| crystal | space group | case | theory | remark | result | experimental value |
|---|---|---|---|---|---|---|
| AuBiO2 | P4mm | on the lattice of AgBiO2 | optB88-vdW | doubtful | density of electronic states g(E) within roughly 0.2 eV on either side of the Fermi level 0.166 states/eV per atom | - |
| Zr₃Ge₃N₈ | C2, #5 | +0.5% biaxial strain in the (100) plane | B3LYP | - | calculated direct band gap 3.136 eV | - |
| LaBiAl₂O₆ | P4₂/mcm, #132 | - | HSE06@PBE | - | calculated direct band gap 4.412 eV | - |
| Li₃Zn | Fm3̄m, #225 | - | PBE+D3 | - | atomic volume 15.9 A^3/atom | - |
| VFe2Al | Fm-3m | +2% biaxial strain in the (110) plane | DFT-LDA | - | atomic volume 11.2 A^3/atom | - |
| TaMoCo4Ni2 | Amm2 | +0.8% biaxial strain in the (010) plane | DFT-LDA | - | length of lattice vector a 4.082 Å; lattice parameter b 5.061 Å; lattice parameter c 8.701 Å; mass per unit volume 11.64 g/cm³; average distance from each atom to its closest neighbor 2.440 Å; shortest Ni–X distance (X in the first shell) 2.410 Å | - |
| NiCu₄ | R3̄m, #166 | - | EAM (force field) | - | atomic volume 11.6 A^3/atom | - |
| CoCu₃ | Cmmm, #65 | - | LAK | doubtful: it includes the strain energy of another functional's geometry | heat of formation 0.15 eV/atom | - |
| TlGaSSe | P4/mmm | - | PET-OMat-S (machine-learned potential) | - | softest optical mode frequency at q = 0 (negative if unstable) -124.5 cm⁻¹ | - |
| rock-salt ScSb | Fm-3m | - | r2SCAN meta-GGA | - | mass per unit volume 5.419 g/cm³; average distance from each atom to its closest neighbor 2.945 Å; length of lattice vector a 5.890 Å; Sb-site bond length averaged over the 6 nearest neighbours 2.945 Å | a = 5.834 Å (295 K, powder X-ray diffraction) |
| LaBN₂ | P1̄, #2 | - | HSE06@PBE | - | calculated E_gap 3.44 eV | - |
| RuCoPtSi₆ | P3m1, #156 | - | PET-OMat-S (machine-learned potential) | - | atomic volume 14.8 A^3/atom | - |
| zinc-blende SiGe | - | - | LAK | - | B0 81 GPa | - |
| InGaAl₂N₄ | P6̄m2, #187 | at 6 GPa | HSE06@PBE | - | calculated E_gap 2.68 eV | - |
| zinc-blende beryllium selenide | F4̄3m, #216 | +3% shear strain between [110] and [001] | DFT (PBEsol) | - | static dielectric constant 7.8 | - |
| CsHgAs3O6 | R3 | - | HSE06@PBE | - | calculated direct band gap 3.058 eV | - |
| Sn2SSe3 | - | sheet | r2SCAN meta-GGA | doubtful | ionization potential (IP) 6.29 eV | - |
| Cd5ZnO6 | P-3m1 | +1.5% biaxial strain in the (0001) plane | DFT (PBEsol) | - | elastic strain energy 3.335 meV/atom; mean in-plane normal stress in the tension-positive convention 3.061 GPa | - |
| GaAlNP | P3m1 | +2.4% uniaxial strain along [11-20] | DFT (PBEsol) | - | atomic volume 15.6 A^3/atom | - |
| AgNdO2 | I41/amd | - | SevenNet-0 (machine-learned potential) | - | atomic volume 16.1 A^3/atom | - |
| MnZnOS | P3m1, #156 | -2.25% uniaxial strain along [0001] | HSE03 | - | calculated E_gap 1.63 eV | - |
| KCo2Hg9 | P6/mmm | -2% uniaxial strain along [1-100] | DFT (PBE) | - | atomic volume 25.1 A^3/atom | - |
| cubic perovskite CaHfO3 | Pm-3m | at 2 GPa | DFT (PBE) | - | length of lattice vector a 4.104 Å; mass per unit volume 6.402 g/cm³; average distance from each atom to its closest neighbor 2.222 Å; shortest Ca–X distance (X in the first shell) 2.902 Å; longest center-to-vertex distance in the Ca coordination polyhedron 2.902 Å; volumetric strain -1.169 % | - |
| InGaSc₂N₄ | P4̄2m, #111 | - | DFT (PBE) | - | softest optical mode frequency at q = 0 (negative if unstable) 136.6 cm⁻¹; relative permittivity εr (electronic contribution, averaged over directions) 6.792 | - |
| FeNbO₃ | Cmcm, #63 | - | PBE+U | - | atomic volume 11.8 A^3/atom | - |
| K4SbTaO6 | P3 | -4.5% uniaxial strain along [0001], other dimensions held | SevenNet-l3i5+D3(BJ) (machine-learned potential) | - | softest optical mode frequency at q = 0 (negative if unstable) 70.83 cm⁻¹ | - |
| InGa₃P₄ | P4̄m2, #115 | - | PET-OMat-S+D3(BJ) (machine-learned potential) | - | atomic volume 21.4 A^3/atom | - |
| Cu₂InGaO₄ | P3̄m1, #164 | at 6 GPa | PW91 | - | electron band mass 0.48 m0 | - |
| PrPt4In | F-43m | - | MACE-MPA-0 (machine-learned potential) | - | atomic volume 19.2 A^3/atom | - |
| C14 Laves phase TiFe₂ | P6₃/mmc, #194 | -4.5% biaxial strain in the (0001) plane, other dimensions held | LAK | doubtful | density of electronic states g(E) within roughly 0.4 eV on either side of the Fermi level 0.596 states/eV per atom; electron spin polarization in an energy window around EF -3.12 %; maximum site-projected spin moment 2.199 μ_B | TiFe2 (P63/mmc): ordered moment = 1.4 μB (for Fe, the largest, on the 6h site, at 4 K) |
| Y₄O₃S₃ | P2/m, #10 | - | DFT (PBEsol) | - | electron band mass 0.33 m0 | - |
| AlCu | Pm3̄m, #221 | at 8 GPa | AM05 | - | atomic volume 12.3 A^3/atom | AlCu (C2/m) at ambient pressure: volume = 14.03 Å³/atom (diffraction) |